K2LiGaF6 (Fm-3m): calculated and measured properties

Lattice constant a. Calculations give 7.942 Å with PBEsol, 8.004 Å with HSE06 and 7.925 Å with r2SCAN. Experiment gives 7.97 Å (powder X-ray diffraction).